{"compound": "InGaAl3P5", "space_group": "R3m", "method": "r2SCAN+rVV10", "CBM effective mass [m_0]": 0.35}
{"compound": "delafossite copper indium oxide", "system": "+1.5% uniaxial strain along [11-20], other dimensions held", "method": "PBEsol", "lowest ω_opt(Γ) (< 0 if imaginary) [cm-1]": 125.0}
{"compound": "GaGeIr", "space_group": "F-43m, #216", "method": "PBEsol", "lowest ω_opt(Γ) (< 0 if imaginary) [cm-1]": 163.1}
{"compound": "BrCl2Cs4H", "space_group": "P2/m, #10", "method": "vdW-DF-cx", "formation energy per atom [eV atom⁻¹]": -1.91}
{"compound": "ordered Cs0.5Na0.5SnCl3", "space_group": "R3, #146", "method": "PET-MAD-S 1.6 (machine-learned potential)", "formation energy per atom [eV atom⁻¹]": -1.57}
{"compound": "lanthanum diselenide", "space_group": "Immm, #71", "system": "+0.75% biaxial strain in the (010) plane", "method": "r2SCAN", "energy difference ΔE with respect to the unstrained lattice [meV atom⁻¹]": 0.879, "mean biaxial stress (tension positive) [GPa]": 0.624}
{"compound": "NaCaInF6", "space_group": "P3", "method": "PBEsol", "lowest ω_opt(Γ) (< 0 if imaginary) [cm-1]": 67.52, "mean clamped-ion dielectric constant": 2.551, "n_avg (long-wavelength limit, mean over directions)": 1.597, "linear birefringence (e-ray index minus o-ray index)": 0.037}
{"compound": "MoNb2Ta", "space_group": "Immm, #71", "method": "HSE12s", "D(E) averaged from about 0.2 eV below to about 0.2 eV above E_F [states/eV per atom]": 0.820, "Fermi velocity averaged over the Fermi surface [10⁵ m/s]": 5.087}
{"compound": "F6MoSr", "space_group": "I4/m, #87", "method": "vdW-DF-C09", "remark": "doubtful: it includes the strain energy of another functional's geometry", "formation energy per atom [eV atom⁻¹]": -3.10}
{"compound": "ilmenite cadmium metastannate", "space_group": "R-3, #148", "method": "HSE06", "formation energy per atom [eV atom⁻¹]": -1.46}
{"compound": "CuPtRuTi", "space_group": "Pmmm, #47", "method": "PBEsol", "electron-phonon resistivity at 300 K [micro-ohm cm]": 33.7}
{"compound": "ZnZr", "space_group": "P4/mmm, #123", "method": "r2SCAN+D3(BJ)", "mean atomic volume [Å^3/atom]": 18.0, "observed": "ZnZr (Pm-3m): volume = 18.56 Å³/atom (diffraction)"}
{"compound": "Ag2MgSr3", "space_group": "P4/mmm, #123", "method": "r2SCAN+SOC", "D(E) averaged from about 0.4 eV below to about 0.4 eV above E_F [states/eV per atom]": 0.761}
{"compound": "CdCl6KRbSn", "space_group": "R3, #146", "method": "AM05", "computed bandgap [eV]": 2.12}
{"compound": "OsTeTi", "space_group": "F-43m, #216", "method": "PET-OMat-S+D3(BJ) (machine-learned potential)", "remark": "doubtful", "directionally averaged lattice thermal conductivity κ_L at 300 K [W m-1 K-1]": 30.64, "orientation-averaged phonon thermal conductivity at 300 K for isotopically pure material [W m-1 K-1]": 31.55}
{"compound": "CaI4Li2", "space_group": "Cmmm, #65", "method": "PET-OMAD-S+D3(BJ) (machine-learned potential)", "lowest ω_opt(Γ) (< 0 if imaginary) [cm-1]": 45.84}
{"compound": "NbRh2Zn", "space_group": "P4/mmm, #123", "method": "vdW-DF2", "Debye temperature derived from elastic moduli [K]": 282.4}
{"compound": "AuCdGe2La", "space_group": "I-4m2, #119", "method": "MACE-MPA-0 (machine-learned potential)", "c44 [GPa]": 17.56, "VRH Poisson's ratio": 0.351, "aggregate compressional wave velocity V_P [km s⁻¹]": 3.487, "polycrystalline shear wave velocity [km s⁻¹]": 1.669, "Debye temperature derived from elastic moduli [K]": 199.2}
{"compound": "O6Pd2PtTc", "space_group": "Cmmm, #65", "method": "OFR2", "mean atomic volume [Å^3/atom]": 11.1}
{"compound": "T2-Al2C2Mg", "method": "LDA", "formation energy per atom [eV atom⁻¹]": -0.11}
{"compound": "krypton", "space_group": "Pm-3n, #223", "method": "HSE06+BSE", "lowest direct exciton binding energy [eV]": 2.038, "spectral position of the lowest-energy bright exciton [eV]": 6.409, "589 nm refractive index with excitonic contributions included": 1.435, "observed": "Kr (solid, Fm-3m): exciton binding energy = 1.53 eV (depends on the exciton model applied), refractive index = 1.367 (at 589 nm, 67 K)"}
{"compound": "SbSc2Se", "space_group": "P4/mmm, #123", "system": "on the lattice of In2SbSe", "method": "r2SCAN", "D(E) averaged from about 0.2 eV below to about 0.2 eV above E_F [states/eV per atom]": 0.587, "Fermi velocity averaged over the Fermi surface [10⁵ m/s]": 4.477}
{"compound": "AlBGa3Sb5", "space_group": "Imm2, #44", "method": "PET-MAD-S 1.6 (machine-learned potential)", "formation energy per atom [eV atom⁻¹]": -0.04}
{"compound": "ordered Cd0.5Hg0.25Zn0.25Te", "space_group": "P-4m2, #115", "method": "PET-MAD-S 1.6 (machine-learned potential)", "formation energy per atom [eV atom⁻¹]": -0.48}